Computed values

In the lab, unstrained PdMn (Pm-3m) shows a volume of 15.63 Å³/atom (diffraction). According to DFT (PBE), CsCl-type PdMn ((110)-plane biaxial strain: +3%) has a volume of 15.5 Å³/atom.

At the DFT (PBEsol) level, Pb5SnS4Se2 (space group P1) ((001)-plane biaxial strain: +1%) (remark: doubtful: the gap is so narrow that the bands may be crossed or inverted) shows a calculated band gap of 0.14 eV.